r²SCAN+U gives tetragonal CoCsF5 (P4/m) (remark: the magnetic order is undecided) a largest atomic magnetic moment of 0.81 Bohr magnetons, a magnetisation μ_0M of 0.00 T and an energy of the lowest non-ferromagnetic order relative to the ferromagnetic state of 0.0 meV per magnetic atom.
GGA-PBE gives hexagonal CeIr3 (P63/mmc) a crystal density of 17.27 g/cm^3, an E_hull (compound itself excluded from the hull) of 157 meV/atom, an atomisation energy per atom of 7.04 eV/atom and a total density of states (TDOS) at E_F of 0.69 per eV per atom.
r²SCAN predicts that hexagonal Fe9Si8Zr2 (P6/mmm) has a largest atomic magnetic moment of 2.28 Bohr magnetons, a magnetisation μ_0M of 0.00 T, a magnitude of the spin polarization at the Fermi level of 0.0 % and an energy of the lowest non-ferromagnetic order relative to the ferromagnetic state of -62 meV per magnetic atom.
GGA-PBE gives tetragonal Ag4CsNaTe3 (P4/mmm) an E_f of -0.4 eV/atom.
r²SCAN+rVV10 predicts that Ho3SbS6 (R3) has an E_f of -1.8 eV/atom.
r²SCAN gives AlB2-type B2Nb (P6/mmm) (no spin) an E_f of -0.8 eV/atom. As measured, B2Nb (P6/mmm) has a formation enthalpy of -251 kJ/mol.
HSE predicts that trigonal B2PS3W (P-3m1) has a calculated smallest direct band-gap energy E_g,dir of 1.90 eV.
HSE predicts that AgSbO3 (Fd-3m) has a calculated smallest direct band-gap energy E_g,dir of 2.17 eV. Experimentally, AgSbO3 (Fd-3m) has an optical gap of 2.3 eV (at room temperature, by spectroscopic ellipsometry, on a polished pressed pellet).
r²SCAN+rVV10 gives tetragonal CaCrS4Si (I-4) a crystal density of 2.81 g/cm^3 and an atomisation energy per atom of 4.58 eV/atom.
r²SCAN+U predicts that rhombohedral KO2Ti (R-3m) has a largest atomic magnetic moment of 0.68 Bohr magnetons, a magnetisation μ_0M of 0.00 T and an energy of the lowest non-ferromagnetic order relative to the ferromagnetic state of -18 meV per magnetic atom.
r²SCAN+rVV10 predicts that monoclinic AlGa2Te3 (C2/m) has a volume of 31 Å³ per atom.
a study of an altermagnet's splitting in HSE06 (with r²SCAN's k-mesh correction) predicts that monoclinic CaGeIrO5 (C2/c) has an average altermagnetic spin splitting (HSE06) of 0.050 eV.
r²SCAN+U predicts that AgWF8 (P21/m) has a volume of 14 Å³ per atom.
r²SCAN predicts that U3P3S (Cc) has a net spin moment of 1.0 μB per atom.
HSEsol gives tetragonal AlCdLaS4 (I-4) an E_f of -1.5 eV/atom.
r²SCAN gives rhombohedral Sb7Sm2Zn6 (R-3m) (remark: 4f moments left out) a net spin moment of 0.0 μB per atom.
r²SCAN predicts that hexagonal Be3MoN3 (P63/mmc) has a net spin moment of 0.0 μB per atom.
GGA-PBE predicts that cubic OSc3Sn (Pm-3m) has a net spin moment of 0.0 μB per atom.
GGA-PBE gives A15 V3Ir (Pm-3n) a shear modulus of elasticity of 123 GPa and a Young's modulus of elasticity of 316 GPa.
r²SCAN predicts that tetragonal Co2Rb2Se4Zn (P42/nnm) has a crystal density of 4.77 g/cm^3, an E_hull (compound itself excluded from the hull) of 33 meV/atom and an atomisation energy per atom of 3.32 eV/atom.
r²SCAN predicts that triclinic At6BaTh (P1) (no spin) has a crystal density of 6.08 g/cm^3.
r²SCAN+U predicts that monoclinic BaFe4O7Y (C2) has an E_f of -2.2 eV/atom.
HSE predicts that GaBr (Pnma) has a calculated smallest direct band-gap energy E_g,dir of 1.98 eV.
mBJ gives half-Heusler IrSnTa a calculated TB-mBJ direct–fundamental bandgap difference ΔE_g of 0.59 eV.